Calculated properties

formula  space group  system  experiment  functional  remark  result
trigonal ordered Zr0.5Ti1.5BiP  P3m1  -  -  r2SCAN  -  R at 589 nm 46.42 %; RI at 589 nm 3.353; optical extinction coefficient at a wavelength of 589 nm 2.467; RI at 193 nm 1.451; optical extinction coefficient at a wavelength of 193 nm 2.198
rhombohedral Mg4Cd3Se5Te2  R3m  -  -  r2SCAN  -  ΔE_f -0.97 eV atom⁻¹
tetragonal TiGeO4  I-4  +1.5% isotropic strain within the (001) plane  -  PBEsol  -  calculated E_gap 4.24 eV
hexagonal LiO  -  -  volume = 8.37 Å³/atom (diffraction)  CAM-B3LYP  -  V/N 7.9 Å^3/atom
orthorhombic Ca3ZnO4  Amm2  -  -  MACE-MPA-0 (machine-learned potential)  without LO-TO splitting  highest Γ-point phonon frequency 477 cm-1
monoclinic PdCo3SiGe3  Cm  -2.4% isotropic strain within the (100) plane  -  r2SCAN  -  first-shell Co bond distance (max.) 2.844 Å; out-of-plane strain ε_⊥ for the (100) orientation 2.919 %
monoclinic PdPt5  C2/m  -1.5% uniaxial deformation along [010]  -  r2SCAN  -  unit cell dimension a 12.22 Å; lattice parameter b 2.738 Å; unit-cell parameter c 5.594 Å; D_calc 19.71 g/cm³; average nearest-neighbour interatomic distance 2.738 Å; minimum first-shell distance around Pt 2.738 Å
rhombohedral RbK4CuAs2  R-3m  -  -  r2SCAN  -  V/N 31.4 Å^3/atom
β-CsPbBr3  -  +1.2% isotropic strain within the (001) plane  -  BEEF-vdW  -  electron effective mass 0.25 m_e
rock-salt ZnSe  -  -  ZnSe (F-43m): volume = 22.55 Å³/atom (diffraction)  PET-MAD-S 1.6 (machine-learned potential)  -  V/N 18.8 Å^3/atom
monoclinic WO3  P21/c  shear strain of +4.5% between the [010] and [001] directions  -  r²SCAN+SOC  -  directionally averaged hole effective mass (harmonic mean) 1.903 m_e
rhombohedral KB2AsO6  R-3  constrained to the KB2SbO6 lattice  -  SevenNet-0 (machine-learned potential)  -  bulk modulus B 39 GPa
trigonal ordered Hf1.5Zr0.5NTe  P3m1  -  -  rSCAN  -  DOS near E_F (about ±0.2 eV) 0.391 states/eV per atom
monoclinic ordered Mg0.25Zn0.75Se  Cm  -  -  PET-OMat-S (machine-learned potential)  -  ΔE_f -0.84 eV atom⁻¹
MnCo2Bi3S6  C2/m  -  -  AM05  -  net magnetic moment μ 0.18 μ_B/atom
C15 NbCo2  Fd-3m  +3% [001] uniaxial strain, lateral dimensions fixed  -  r2SCAN  -  average nearest-neighbour interatomic distance 2.497 Å; minimum first-shell distance around Co 2.358 Å; first-shell Co bond distance (max.) 2.394 Å
tetragonal IrCu2Ni  I4/mmm  -  -  PET-OMat-S (machine-learned potential)  -  ΔE_f 0.16 eV atom⁻¹
trigonal FeC6Si2N6  P-3m1  -  -  SOGGA11  -  average electronic part of the relative permittivity 3.736; directionally averaged long-wavelength refractive index 1.933; birefringence Δn (n_e − n_o) -0.279
orthorhombic ZnIn2SnP4  Fmm2  -  -  PBEsol  -  V/N 23.8 Å^3/atom
rhombohedral In3GaAl3P7  R3m  -1% isotropic strain within the (0001) plane  -  HSE06  -  V/N 22.3 Å^3/atom
Sc4ZrNi5  P4/mmm  -  -  MACE-MPA-0 (machine-learned potential)  -  lowest zone-center optical phonon frequency (negative if imaginary) 49.64 cm-1
tetragonal Cs2TlCl5  I4mm  +1.5% uniaxial deformation along [110]  -  LAK  -  electron effective mass 0.66 m_e
trigonal PdRu7Ge4  P-3m1  -  -  MACE-MPA-0 (machine-learned potential)  without LO-TO splitting  highest Γ-point phonon frequency 209 cm-1
monoclinic ordered MoReS3.5Te0.5  Pm  -  -  HISS  -  calculated E_gap 0.00 eV
hexagonal MnFe3  P63/mmc  -  -  PBEsol  doubtful  stiffness matrix element C13 82.58 GPa; stiffness matrix element C33 512.1 GPa; stiffness matrix element C44 177.9 GPa; maximum site-projected spin moment 1.132 μ_B; ν_VRH 0.194; longitudinal sound velocity v_l (polycrystalline) 7.317 km s⁻¹
Ti2CdI4  C2/m  -  -  PBEsol  -  lowest zone-center optical phonon frequency (negative if imaginary) 19.69 cm-1
C8H32B6CrO2  P21/c  at 4.5 GPa  -  HSE06  not the ground state; doubtful: the run may have ended in a false, metastable or unconverged electronic or spin state  calculated E_gap 3.41 eV
tetragonal Ca2LaInSi  I4mm  -0.5% isotropic strain within the (001) plane  -  PBEsol  -  V/N 28.2 Å^3/atom
monoclinic Sn2GeSe3  C2/m  C2/m-ordered  -  PET-MAD-S 1.6 (machine-learned potential)  -  maximum zone-centre phonon frequency ω_max of the modelled cell 155.9 cm-1; configurational energy (Immm ordering taken as zero) -4.232 meV atom⁻¹
monoclinic Mg2Nb2O7  C2/m  -  -  HSE06+BSE  -  lowest direct exciton binding energy 1.387 eV; first bright exciton energy E_X 3.734 eV; R at 589 nm 11.04 %; RI at 589 nm 1.995
tetragonal CrIr2  I4/mmm  -  -  PBEsol+DMFT  -  calculated E_gap 0.00 eV
tetragonal La2Pd3ZnSb4  P-4m2  -  -  MACE-MPA-0 (machine-learned potential)  -  V/N 23.5 Å^3/atom